Relaxed structures from a DFT study of Br on O's site in Y3Al5O12 (Ia-3d)

They can include metastable forms and reference structures, such as a clean host or a free molecule. Learned potentials proposed many of the starting structures, and made any amorphous part.

A periodic cell (Al20BrO47Y12, charge +1), relaxed in r2SCAN with forces of up to 0.34 eV/Å left:
80
Lattice="6.0052 6.0052 -6.0052 6.0052 6.0052 6.0052 6.0052 -6.0052 -6.0052" pbc="T T T"
Al 11.969 -0.005 -11.961
O 11.628 0.632 -10.24
Al 10.475 0.012 -9.072
Al 9.056 2.978 -9.027
O 13.24 2.395 -8.667
O 9.376 1.23 -8.399
Al 12.042 3.006 -7.528
O 8.396 3.503 -7.249
O 7.788 -0.352 -6.634
O 6.596 -4.243 -6.397
O 11.403 1.797 -6.402
O 12.621 4.24 -6.391
Al 11.931 -0.057 -6.264
Al 8.997 -1.488 -6.034
Y 8.996 1.507 -6.016
Al 9.032 4.523 -5.953
Y 14.998 4.495 -5.977
O 6.611 1.788 -5.644
O 10.234 -0.348 -5.48
O 7.796 5.655 -5.42
O 13.782 6.384 -5.395
O 8.407 -2.606 -4.801
O 14.495 2.651 -4.805
O 9.595 3.364 -4.779
Y 6.015 -3.001 -4.534
Al 5.995 2.989 -4.499
Y 11.875 3.245 -4.516
O 6.386 -0.602 -4.249
O 11.628 5.462 -4.216
Br 12.675 0.7 -4.147
O 8.637 1.197 -3.621
O 15.339 4.807 -3.614
O 9.382 7.235 -3.615
O 4.785 2.376 -3.366
O 7.226 3.589 -3.386
O 13.219 8.433 -3.364
Y 4.557 0.017 -3.06
Y 7.516 6.002 -3.056
Al 8.999 -2.996 -3.018
Al 7.498 -0.006 -3.024
Al 8.987 2.987 -2.986
Al 10.494 6.031 -2.984
Y 13.504 6.034 -2.998
Y 10.427 -0.024 -2.884
O 4.83 -2.414 -2.654
O 13.204 3.589 -2.671
O 10.752 2.398 -2.628
O 8.609 -1.219 -2.389
O 9.379 4.788 -2.42
O 2.73 1.12 -2.219
O 5.611 5.354 -1.912
O 6.379 0.611 -1.807
O 11.632 6.615 -1.783
Y 6.005 2.971 -1.527
Al 12.002 2.976 -1.52
Y 11.944 8.968 -1.488
O 8.384 2.626 -1.22
O 3.597 3.383 -1.234
O 9.611 8.647 -1.242
O 7.788 6.373 -0.729
O 4.25 -0.391 -0.567
O 10.196 0.361 -0.595
O 11.41 4.211 -0.394
Al 6.017 0.04 -0.023
Y 3.056 1.534 0.037
Al 8.987 1.502 -0.001
Y 9.008 4.502 -0.025
Al 12.01 5.992 -0.021
Al 8.999 7.503 -0.042
O 6.593 4.232 0.298
O 5.414 1.811 0.36
O 11.363 10.215 0.423
O 10.207 6.364 0.577
O 9.614 2.625 1.197
Al 6.012 3.043 1.489
O 8.729 4.729 2.444
O 4.78 3.641 2.614
Al 9.004 9.004 3.001
Al 7.79 5.646 3.585
O 6.291 5.292 4.341

A periodic cell (Al20BrO47Y12, charge -1), relaxed in r2SCAN with forces of up to 0.25 eV/Å left:
80
Lattice="6.0052 6.0052 -6.0052 6.0052 6.0052 6.0052 6.0052 -6.0052 -6.0052" pbc="T T T"
O 11.612 0.648 -10.248
Al 10.492 0.003 -9.075
O 13.236 2.394 -8.664
O 9.392 1.196 -8.418
Al 12.049 3.007 -7.517
O 8.324 3.228 -7.231
O 7.787 -0.372 -6.591
O 6.601 -4.267 -6.435
O 11.406 1.8 -6.397
O 12.678 4.229 -6.395
Al 11.942 -0.044 -6.245
Al 8.942 4.612 -6.191
Al 9.01 -1.513 -6.012
Al 5.99 -0.02 -5.986
Y 8.993 1.518 -5.975
Y 15.018 4.49 -6.002
Al 5.991 5.965 -5.952
O 6.593 1.759 -5.604
O 10.247 -0.367 -5.455
O 13.827 6.383 -5.384
O 7.733 5.589 -5.231
O 9.557 3.434 -4.854
O 8.385 -2.645 -4.815
O 14.519 2.679 -4.839
Y 6.01 -3.02 -4.527
Al 6.022 2.99 -4.49
Y 11.818 3.285 -4.545
O 6.36 -0.631 -4.214
O 11.697 5.485 -4.166
Br 12.707 0.727 -4.113
O 8.637 1.208 -3.614
O 15.362 4.801 -3.625
O 9.403 7.236 -3.616
O 4.827 2.399 -3.362
O 7.234 3.579 -3.354
O 13.204 8.384 -3.4
Y 7.532 6.002 -3.056
Al 7.494 -0.001 -3.027
Al 8.989 3.025 -3.01
Al 10.51 6.037 -2.984
Al 15.017 8.963 -3.01
Y 4.511 -0.029 -2.926
Y 10.439 -0.048 -2.885
Y 13.526 6.011 -2.944
O 13.196 3.624 -2.682
O 4.804 -2.425 -2.617
O 10.746 2.43 -2.649
O 8.612 -1.227 -2.418
O 2.761 1.306 -2.408
O 9.396 4.799 -2.416
O 5.626 5.371 -1.903
O 6.421 0.62 -1.786
O 11.634 6.602 -1.753
Y 6 2.972 -1.522
Al 12.009 2.982 -1.536
Y 11.981 8.957 -1.49
O 9.616 8.634 -1.259
O 8.409 2.646 -1.204
O 3.621 3.408 -1.233
O 7.794 6.381 -0.699
O 10.208 0.371 -0.601
O 4.409 -0.384 -0.429
O 11.418 4.192 -0.379
Y 3.027 1.436 -0.077
Al 6.087 0.07 0.021
Al 9.01 1.511 -0.002
Y 8.984 4.508 0.042
Al 9.016 7.504 -0.037
O 6.593 4.25 0.306
O 5.448 1.828 0.356
O 11.365 10.199 0.43
O 10.203 6.353 0.591
O 9.63 2.615 1.212
Al 6.014 3.051 1.485
O 8.652 4.698 2.401
O 4.779 3.632 2.6
Al 3.004 2.99 2.96
Al 9.033 9.019 2.966
Al 7.891 5.69 3.749
O 6.248 5.257 4.317

A periodic cell (Al20BrO47Y12, atomic moments summing to 0.7 μB), relaxed in r2SCAN with forces of up to 0.44 eV/Å left:
80
Lattice="6.0052 6.0052 -6.0052 6.0052 6.0052 6.0052 6.0052 -6.0052 -6.0052" pbc="T T T"
Al 11.972 0 -11.957
O 11.633 0.638 -10.235
Al 10.479 0.014 -9.071
O 13.241 2.391 -8.672
O 9.39 1.239 -8.406
Al 12.047 3.008 -7.532
O 8.4 3.556 -7.27
O 7.786 -0.361 -6.63
O 6.607 -4.235 -6.385
O 11.419 1.787 -6.424
O 12.618 4.244 -6.405
Al 11.931 -0.057 -6.266
Al 8.998 -1.492 -6.038
Y 9.011 1.509 -6.006
Y 15.016 4.494 -6
Al 9.041 4.537 -5.948
O 6.608 1.788 -5.626
O 10.241 -0.367 -5.495
O 7.801 5.661 -5.407
O 13.783 6.393 -5.404
O 8.408 -2.607 -4.803
O 14.495 2.647 -4.801
O 9.592 3.381 -4.777
Y 6.021 -2.995 -4.53
Al 6 2.992 -4.494
Y 11.896 3.225 -4.521
O 6.39 -0.599 -4.25
O 11.621 5.466 -4.219
Br 12.677 0.681 -4.138
O 8.629 1.207 -3.608
O 15.346 4.806 -3.603
O 9.381 7.232 -3.619
O 4.786 2.378 -3.364
O 7.23 3.591 -3.379
O 13.232 8.444 -3.385
Y 4.564 0.02 -3.065
Y 7.52 6.001 -3.054
Al 3.054 -3.027 -3.028
Al 9.004 -2.998 -3.018
Al 7.502 -0.003 -3.025
Al 8.997 2.989 -2.987
Al 15.011 3.003 -3.005
Al 10.495 6.028 -2.986
Y 13.498 6.041 -2.992
Y 10.447 -0.035 -2.886
O 4.833 -2.409 -2.656
O 13.217 3.579 -2.652
O 10.754 2.421 -2.604
O 8.595 -1.228 -2.4
O 9.375 4.792 -2.414
O 2.736 1.108 -2.22
O 5.615 5.35 -1.915
O 6.381 0.612 -1.808
O 11.621 6.611 -1.778
Y 6.011 2.971 -1.527
Al 12.007 2.982 -1.509
Y 11.943 8.987 -1.485
O 8.383 2.63 -1.217
O 3.6 3.376 -1.233
O 9.598 8.622 -1.248
O 7.789 6.367 -0.724
O 4.253 -0.376 -0.57
O 10.207 0.384 -0.582
O 11.414 4.218 -0.383
Al 6.022 0.032 -0.019
Y 3.056 1.536 0.038
Al 8.99 1.508 -0.001
Y 9.015 4.504 -0.027
Al 12.015 6.003 -0.022
Al 8.995 7.499 -0.037
O 6.597 4.23 0.293
O 5.419 1.81 0.355
O 11.372 10.227 0.446
O 10.21 6.367 0.581
O 9.625 2.627 1.195
Al 6.014 3.041 1.483
O 8.744 4.728 2.42
O 4.777 3.624 2.596
Al 7.814 5.613 3.597
O 6.311 5.306 4.357

A periodic cell (Al20BrO47Y12, charge +3), relaxed in r2SCAN with forces of up to 0.17 eV/Å left:
80
Lattice="6.0052 6.0052 -6.0052 6.0052 6.0052 6.0052 6.0052 -6.0052 -6.0052" pbc="T T T"
O 11.647 0.64 -10.243
Al 10.488 0.063 -9.075
Al 9.127 2.896 -9.095
O 13.243 2.377 -8.645
O 9.388 1.241 -8.339
Al 12.059 2.97 -7.489
O 8.386 3.607 -7.232
O 7.808 -0.342 -6.622
O 6.627 -4.244 -6.399
O 12.555 4.274 -6.405
O 11.529 1.748 -6.245
Al 9.013 -1.484 -6.033
Y 8.976 1.504 -5.97
Y 14.976 4.537 -6.042
Al 17.955 5.993 -5.965
Al 9.077 4.567 -5.882
O 6.61 1.781 -5.632
O 10.278 -0.344 -5.436
O 7.785 5.651 -5.416
O 13.766 6.408 -5.418
O 8.402 -2.577 -4.788
O 14.508 2.73 -4.815
O 9.628 3.367 -4.784
Y 6.028 -3.006 -4.519
Al 5.974 2.985 -4.49
Y 11.913 3.271 -4.493
O 11.577 5.485 -4.267
O 6.37 -0.604 -4.237
O 15.332 4.912 -3.652
O 8.656 1.197 -3.629
O 9.358 7.231 -3.633
O 7.217 3.573 -3.387
O 4.722 2.387 -3.344
O 13.227 8.454 -3.324
Y 4.562 0.021 -3.117
Al 15.046 3.224 -3.07
Al 8.982 -2.988 -3.016
Al 7.505 0.003 -3.026
Al 8.997 2.979 -2.982
Y 7.508 5.984 -3.046
Al 10.476 6.028 -2.994
Y 13.477 6.093 -3.016
Y 10.469 -0.042 -2.924
O 10.795 2.384 -2.651
O 13.224 3.632 -2.669
O 4.83 -2.482 -2.615
O 8.624 -1.203 -2.39
O 9.373 4.781 -2.426
O 5.586 5.337 -1.919
O 6.362 0.633 -1.832
O 11.619 6.595 -1.788
Y 6.015 2.963 -1.515
Al 12.019 2.986 -1.512
Y 11.824 8.899 -1.455
O 3.531 3.331 -1.257
O 8.383 2.639 -1.224
O 9.573 8.633 -1.25
O 4.122 -0.276 -0.713
O 7.764 6.357 -0.664
O 10.206 0.365 -0.628
O 11.411 4.21 -0.384
Al 5.936 5.913 -0.286
Al 6.008 0.076 -0.054
Al 8.994 1.496 -0.036
Y 9.031 4.492 -0.03
Al 12.017 5.978 -0.022
Al 8.98 7.515 -0.028
Y 2.993 1.563 0.119
O 5.401 1.829 0.36
O 6.583 4.278 0.361
O 11.327 10.202 0.429
O 10.2 6.383 0.585
O 9.654 2.571 1.177
Al 6.008 3.039 1.508
Br 7.063 6.787 2.124
O 8.778 4.643 2.41
O 4.761 3.616 2.618
O 8.302 6.9 3.512
Al 7.885 5.076 3.845
O 6.247 5.22 4.324

A periodic cell (Al20BrO47Y12, charge +5), relaxed in r2SCAN with forces of up to 0.23 eV/Å left:
80
Lattice="6.0052 6.0052 -6.0052 6.0052 6.0052 6.0052 6.0052 -6.0052 -6.0052" pbc="T T T"
Al 11.93 0.112 -11.814
O 11.587 0.677 -10.151
Al 10.441 0.015 -9.028
Al 14.987 3.024 -8.981
Al 9.034 -2.835 -8.942
O 13.257 2.391 -8.588
O 9.327 1.203 -8.346
Al 12.043 2.963 -7.45
O 8.133 3.588 -7.163
O 7.806 -0.364 -6.622
O 6.627 -4.249 -6.378
O 12.554 4.292 -6.379
O 11.525 1.745 -6.196
Al 9.005 -1.484 -5.986
Y 8.949 1.491 -5.985
Y 15.037 4.513 -6.035
Al 8.87 4.53 -5.809
O 6.585 1.763 -5.63
O 10.258 -0.335 -5.388
O 13.874 6.381 -5.411
O 7.702 5.71 -5.302
O 14.245 2.407 -4.788
O 9.571 3.364 -4.784
O 8.405 -2.573 -4.741
Y 6.032 -2.973 -4.471
Al 5.997 3.042 -4.548
Y 11.802 3.303 -4.489
O 11.546 5.514 -4.318
O 6.389 -0.621 -4.234
O 15.339 4.807 -3.684
O 8.612 1.197 -3.624
O 9.358 7.247 -3.582
O 4.718 2.468 -3.425
O 7.208 3.604 -3.399
O 13.249 8.414 -3.386
Y 4.605 0.092 -3.197
Al 7.484 -0.004 -2.994
Y 10.399 -0.034 -2.999
Al 8.966 2.977 -2.976
Y 7.487 6.007 -2.975
Al 10.469 6.022 -2.999
Y 13.474 6.041 -3.009
O 10.783 2.355 -2.654
O 13.199 3.639 -2.676
O 4.793 -2.552 -2.573
O 9.376 4.772 -2.428
O 8.619 -1.19 -2.342
Al 2.228 -0.861 -2.055
O 5.552 5.323 -1.877
O 6.314 0.609 -1.799
O 11.63 6.578 -1.804
Y 6.01 2.986 -1.527
Al 12.002 2.976 -1.501
Y 11.898 8.817 -1.524
O 8.371 2.61 -1.232
O 3.565 3.336 -1.192
O 9.589 8.651 -1.184
O 3.661 -0.353 -0.977
O 10.278 0.33 -0.658
O 7.738 6.306 -0.641
O 11.412 4.2 -0.375
Al 5.91 5.909 -0.247
Al 9.058 1.487 -0.072
Al 8.994 7.421 -0.126
Al 6.182 0.108 -0.006
Y 9.034 4.457 -0.025
Al 12.025 5.956 -0.031
Y 3.017 1.565 0.187
O 5.405 1.788 0.349
O 11.466 10.278 0.252
O 6.562 4.283 0.386
O 10.213 6.359 0.546
O 9.686 2.566 1.143
Al 6.001 3.035 1.506
Br 7.284 6.954 2.206
O 8.866 4.675 2.407
O 4.775 3.62 2.664
Al 9.12 2.856 2.848
O 8.528 7.237 3.428
O 6.594 5.693 3.558

A periodic cell (Al20BrO47Y12, charge +4, atomic moments summing to 0.9 μB), relaxed in r2SCAN with forces of up to 0.21 eV/Å left:
80
Lattice="6.0052 6.0052 -6.0052 6.0052 6.0052 6.0052 6.0052 -6.0052 -6.0052" pbc="T T T"
Al 11.986 0.03 -11.969
O 11.621 0.652 -10.24
Al 10.471 0.03 -9.091
Al 9.017 -2.851 -9.003
O 13.251 2.399 -8.607
O 9.372 1.211 -8.359
Al 12.043 2.985 -7.474
O 8.283 3.52 -7.194
O 7.816 -0.361 -6.626
O 6.672 -4.228 -6.385
O 12.537 4.301 -6.385
O 11.53 1.754 -6.229
Al 9.017 -1.491 -6.008
Y 8.964 1.488 -5.975
Y 15.058 4.538 -6.038
Al 8.941 4.509 -5.842
O 6.599 1.768 -5.633
O 10.28 -0.344 -5.422
O 13.863 6.396 -5.389
O 7.755 5.654 -5.292
O 8.413 -2.566 -4.75
O 14.423 2.614 -4.825
O 9.604 3.358 -4.772
Y 6.027 -2.999 -4.495
Al 5.983 2.994 -4.511
Y 11.828 3.304 -4.485
O 11.55 5.518 -4.31
O 6.392 -0.609 -4.234
O 15.34 4.826 -3.668
O 8.657 1.188 -3.614
O 9.363 7.25 -3.586
O 4.715 2.398 -3.381
O 7.211 3.558 -3.379
O 13.243 8.411 -3.375
Y 4.581 0.032 -3.168
Al 15.1 8.9 -3.091
Al 8.994 -2.973 -2.986
Al 7.51 -0.006 -3.004
Al 8.986 2.967 -2.967
Y 7.491 5.991 -3.028
Al 10.477 6.032 -2.985
Y 13.49 6.062 -2.989
Y 10.485 -0.037 -2.937
O 13.204 3.642 -2.69
O 4.804 -2.491 -2.597
O 10.802 2.364 -2.64
O 8.647 -1.191 -2.352
O 9.377 4.777 -2.421
Al 2.115 -0.797 -2.021
O 5.568 5.325 -1.921
O 6.336 0.6 -1.799
O 11.636 6.598 -1.795
Y 6.001 2.968 -1.528
Al 12.029 2.985 -1.504
Y 11.928 8.925 -1.503
O 8.38 2.616 -1.217
O 3.536 3.305 -1.217
O 9.615 8.656 -1.221
O 3.65 -0.313 -1.002
O 7.753 6.34 -0.666
O 10.247 0.363 -0.64
O 11.418 4.205 -0.379
Al 5.911 5.907 -0.292
Al 9.012 7.465 -0.108
Al 6.187 0.111 -0.001
Al 9.055 1.507 -0.033
Y 9.03 4.468 -0.024
Al 12.029 5.971 -0.031
Y 3.005 1.559 0.196
O 5.411 1.786 0.349
O 6.572 4.274 0.355
O 11.388 10.226 0.368
O 10.206 6.361 0.559
O 9.668 2.603 1.179
Al 6.014 3.031 1.502
Br 7.17 6.869 2.056
O 8.765 4.682 2.445
O 4.787 3.629 2.63
O 8.366 7.109 3.381
O 6.402 5.367 4.253

A periodic cell (Al20BrO47Y12, charge +5), relaxed in r2SCAN with forces of up to 0.18 eV/Å left:
80
Lattice="6.0052 6.0052 -6.0052 6.0052 6.0052 6.0052 6.0052 -6.0052 -6.0052" pbc="T T T"
O 11.617 0.596 -10.281
Al 10.434 -0.022 -9.134
O 13.18 2.396 -8.683
O 9.357 1.191 -8.422
Al 11.985 2.988 -7.536
O 8.424 3.565 -7.216
O 7.772 -0.351 -6.665
O 6.612 -4.255 -6.396
O 12.55 4.26 -6.432
Al 11.859 -0.058 -6.329
O 11.47 1.754 -6.313
Y 14.942 4.558 -6.074
Al 8.971 -1.475 -6.043
Y 8.923 1.497 -6.013
Al 9.222 4.511 -5.868
O 7.824 5.622 -5.762
O 6.57 1.786 -5.685
O 10.239 -0.343 -5.457
O 13.735 6.406 -5.406
O 8.362 -2.567 -4.799
O 14.202 2.401 -4.789
O 9.645 3.305 -4.768
Y 5.981 -2.995 -4.553
Al 5.943 2.998 -4.55
Y 11.905 3.211 -4.522
O 6.358 -0.614 -4.268
O 11.518 5.448 -4.325
O 8.622 1.194 -3.68
O 15.285 4.786 -3.719
O 9.29 7.208 -3.649
O 7.194 3.602 -3.454
O 4.686 2.388 -3.408
O 13.209 8.448 -3.333
Y 4.606 0.009 -3.091
Al 7.498 0 -3.06
Y 7.451 5.984 -3.066
Al 8.931 -2.966 -3.034
Y 10.445 -0.059 -3.029
Al 8.969 2.931 -3.042
Al 14.987 3.128 -2.995
Al 10.451 6.021 -3.045
Y 13.439 6.047 -3.036
Al 15.025 8.89 -3.044
O 4.727 -2.409 -2.663
O 10.838 2.28 -2.713
O 13.198 3.613 -2.694
O 9.353 4.753 -2.495
O 8.614 -1.192 -2.408
O 6.36 0.641 -1.859
O 5.547 5.304 -1.943
O 11.573 6.602 -1.835
Al 1.87 -0.712 -1.642
Y 5.984 2.979 -1.569
Al 12.017 2.935 -1.549
Y 11.817 8.927 -1.521
O 8.346 2.63 -1.281
O 3.532 3.332 -1.243
O 9.535 8.673 -1.247
O 4.157 -0.282 -0.738
O 7.735 6.351 -0.741
O 10.113 0.398 -0.624
O 11.398 4.188 -0.451
Y 9.107 4.478 -0.246
Al 9.003 7.457 -0.156
Al 6.012 0.076 -0.071
Al 12.005 5.982 -0.062
Al 11.826 0.029 -0.02
Al 8.919 1.537 -0.017
Y 3.053 1.607 0.151
O 5.428 1.871 0.332
O 11.305 10.223 0.356
O 6.628 4.412 0.465
O 10.206 6.349 0.526
O 9.523 2.717 1.171
Al 6.013 3.075 1.505
Br 7.73 6.449 1.935
O 4.719 3.591 2.586
O 8.466 4.855 2.696
O 8.433 7.095 3.505
O 6.177 5.334 4.223

A periodic cell (Al20BrO47Y12, charge +4, atomic moments summing to 0.9 μB), relaxed in r2SCAN with forces of up to 0.15 eV/Å left:
80
Lattice="6.0052 6.0052 -6.0052 6.0052 6.0052 6.0052 6.0052 -6.0052 -6.0052" pbc="T T T"
O 11.616 0.676 -10.247
Al 10.477 0.069 -9.087
Al 9.045 -2.715 -8.986
O 13.235 2.399 -8.64
O 9.369 1.257 -8.395
Al 12.042 3.008 -7.496
O 8.29 3.659 -7.204
O 7.823 -0.326 -6.661
O 6.635 -4.207 -6.423
O 12.661 4.253 -6.378
O 11.454 1.798 -6.29
O 10.289 5.541 -6.269
Al 11.93 -0.043 -6.25
Y 15.003 4.567 -6.081
Al 5.96 -5.896 -5.957
Al 9.004 -1.464 -6.014
Y 8.977 1.521 -6.02
Al 8.921 4.546 -5.788
O 6.589 1.803 -5.658
O 10.255 -0.313 -5.412
O 7.724 5.711 -5.356
O 13.808 6.414 -5.449
O 8.412 -2.568 -4.778
O 9.533 3.33 -4.755
O 14.242 2.384 -4.708
Al 5.967 3.056 -4.562
Y 6.05 -2.969 -4.537
Y 11.783 3.303 -4.526
O 6.417 -0.608 -4.294
O 11.63 5.494 -4.215
O 15.35 4.881 -3.737
O 8.599 1.208 -3.631
O 9.364 7.251 -3.56
O 4.651 2.47 -3.464
O 7.165 3.607 -3.399
O 13.25 8.465 -3.366
Y 4.571 0.059 -3.283
Al 8.966 -2.977 -3.002
Al 7.469 0.007 -3.021
Y 10.391 -0.025 -3.036
Al 8.944 2.979 -2.987
Y 7.475 6.018 -3.027
Al 10.475 6.026 -2.98
Y 13.483 6.097 -3.037
O 10.765 2.402 -2.66
O 13.239 3.679 -2.686
O 4.815 -2.436 -2.632
O 8.606 -1.189 -2.386
O 9.349 4.788 -2.44
O 6.28 0.61 -1.85
O 5.549 5.374 -1.895
O 11.632 6.633 -1.804
O 3.03 0.466 -1.749
Y 5.973 2.987 -1.536
Al 12.018 3.005 -1.544
Y 11.872 8.892 -1.528
O 8.337 2.63 -1.25
O 3.554 3.371 -1.238
O 9.556 8.671 -1.174
O 10.231 0.353 -0.689
O 7.728 6.344 -0.661
O 11.421 4.233 -0.422
Al 9.019 1.497 -0.097
Y 9.009 4.466 -0.061
Al 12.041 5.984 -0.065
Al 8.967 7.44 -0.102
Al 6.071 0.084 -0.036
Y 3.072 1.552 0.17
O 11.439 10.283 0.25
O 6.553 4.3 0.347
O 5.433 1.838 0.359
O 10.211 6.371 0.505
O 9.698 2.564 1.1
Al 6.013 3.07 1.497
O 8.8 4.629 2.295
Br 7.205 6.985 2.302
O 4.752 3.616 2.634
Al 9.154 2.886 2.802
Al 8.046 5.085 3.783
O 6.385 5.534 3.873

A periodic cell (Al20BrO47Y12, charge +4, atomic moments summing to 0.9 μB), relaxed in r2SCAN with forces of up to 0.12 eV/Å left:
80
Lattice="6.0052 6.0052 -6.0052 6.0052 6.0052 6.0052 6.0052 -6.0052 -6.0052" pbc="T T T"
O 11.629 0.671 -10.255
Al 10.489 0.076 -9.088
Al 9.068 -2.699 -8.945
O 13.241 2.398 -8.632
O 9.383 1.263 -8.387
Al 12.053 3.014 -7.49
O 8.324 3.654 -7.21
O 7.834 -0.326 -6.652
O 6.654 -4.205 -6.416
O 12.675 4.256 -6.366
Al 11.935 -0.041 -6.251
O 11.462 1.803 -6.286
O 10.304 5.547 -6.266
Y 15.019 4.579 -6.07
Al 9.014 -1.458 -5.991
Y 8.987 1.521 -6.01
Al 8.94 4.544 -5.791
O 6.599 1.806 -5.647
O 10.267 -0.306 -5.398
O 7.74 5.7 -5.351
O 13.816 6.419 -5.432
O 8.418 -2.567 -4.764
O 14.235 2.349 -4.711
O 9.542 3.332 -4.746
Y 6.054 -2.976 -4.53
Al 5.969 3.049 -4.545
Y 11.783 3.31 -4.518
O 6.428 -0.604 -4.286
O 11.639 5.498 -4.202
O 15.356 4.882 -3.723
O 8.618 1.208 -3.617
O 9.369 7.251 -3.548
O 4.648 2.467 -3.445
O 7.172 3.599 -3.385
O 13.255 8.466 -3.352
Y 4.579 0.046 -3.264
Al 8.972 -2.974 -2.993
Al 7.483 0.009 -3.013
Y 10.415 -0.025 -3.012
Al 8.956 2.977 -2.975
Y 7.481 6.009 -3.031
Al 10.484 6.03 -2.968
Y 13.495 6.109 -3.027
O 10.782 2.402 -2.651
O 13.26 3.667 -2.681
O 4.827 -2.42 -2.623
O 8.621 -1.186 -2.377
O 9.361 4.786 -2.432
O 5.559 5.377 -1.893
O 6.295 0.61 -1.84
O 11.641 6.639 -1.793
O 3.029 0.481 -1.746
Y 5.988 2.988 -1.52
Al 12.036 3.004 -1.535
Y 11.882 8.915 -1.513
O 8.349 2.632 -1.235
O 3.576 3.38 -1.21
O 9.564 8.678 -1.163
O 10.231 0.363 -0.675
O 7.735 6.337 -0.666
O 11.435 4.233 -0.417
Al 9.027 1.505 -0.075
Al 12.052 5.986 -0.055
Al 8.983 7.427 -0.119
Al 6.084 0.088 -0.027
Al 11.985 0.093 0.02
Y 9.018 4.466 -0.049
Y 3.08 1.553 0.184
O 11.427 10.274 0.282
O 5.445 1.837 0.371
O 6.558 4.303 0.357
O 10.22 6.369 0.517
O 9.7 2.576 1.122
Al 6.02 3.071 1.509
O 8.789 4.641 2.314
Br 7.229 7.004 2.26
O 4.76 3.619 2.641
Al 9.155 2.903 2.832
Al 8.03 5.104 3.803
O 6.365 5.488 3.997

A periodic cell (Al20BrO47Y12, charge +2, atomic moments summing to 0.9 μB), relaxed in r2SCAN with forces of up to 0.12 eV/Å left:
80
Lattice="6.0052 6.0052 -6.0052 6.0052 6.0052 6.0052 6.0052 -6.0052 -6.0052" pbc="T T T"
O 11.642 0.646 -10.255
Al 10.502 0.078 -9.065
O 13.239 2.391 -8.681
O 9.386 1.273 -8.377
Al 12.048 3.004 -7.538
O 8.381 3.67 -7.326
O 7.818 -0.342 -6.669
O 6.619 -4.254 -6.425
O 11.444 1.794 -6.372
O 12.607 4.26 -6.419
Al 9.015 -1.485 -6.055
Y 9.018 1.499 -6.014
Y 14.989 4.524 -6.049
Al 17.968 5.982 -5.976
Al 9.005 4.546 -5.908
O 6.629 1.792 -5.665
O 10.256 -0.342 -5.46
O 7.769 5.647 -5.372
O 13.781 6.404 -5.431
O 8.406 -2.587 -4.816
O 14.511 2.71 -4.816
O 9.59 3.35 -4.812
Y 6.029 -3.011 -4.558
Al 5.979 2.978 -4.51
Y 11.906 3.227 -4.539
O 6.407 -0.606 -4.287
O 11.625 5.46 -4.246
O 15.354 4.917 -3.654
O 8.648 1.195 -3.64
O 9.373 7.23 -3.621
O 4.725 2.38 -3.376
O 7.205 3.568 -3.392
O 13.225 8.449 -3.357
Y 4.556 -0.001 -3.179
Al 15.061 3.23 -3.089
Al 8.986 -2.99 -3.033
Al 7.504 -0.002 -3.044
Al 8.985 2.977 -3.006
Y 7.501 5.993 -3.045
Al 10.487 6.014 -3.008
Y 13.495 6.091 -3.035
Y 10.458 -0.035 -2.929
O 4.838 -2.416 -2.67
O 10.771 2.412 -2.666
O 13.247 3.602 -2.69
O 9.368 4.778 -2.452
O 8.614 -1.213 -2.405
O 2.754 0.649 -1.953
O 6.343 0.608 -1.853
O 5.599 5.372 -1.896
O 11.629 6.6 -1.808
Y 5.998 2.969 -1.533
Al 12.029 2.971 -1.549
Y 11.841 8.926 -1.482
O 3.556 3.351 -1.276
O 9.581 8.638 -1.26
O 8.38 2.626 -1.245
O 7.789 6.371 -0.708
O 10.207 0.359 -0.636
O 4.246 -0.374 -0.512
O 11.428 4.209 -0.422
Al 5.965 5.959 -0.233
Al 9.002 1.495 -0.053
Y 9.015 4.487 -0.059
Al 12.035 5.979 -0.055
Al 6.042 0.065 -0.05
Al 8.987 7.513 -0.037
Y 3.027 1.545 0.101
O 5.418 1.818 0.349
O 6.586 4.242 0.298
O 11.322 10.196 0.428
O 10.223 6.379 0.549
O 9.666 2.573 1.149
Al 6.013 3.045 1.482
Br 6.871 6.7 2.009
O 8.765 4.646 2.302
O 4.761 3.617 2.59
Al 9.118 2.937 2.885
Al 7.828 5.164 3.695
O 6.227 5.199 4.331
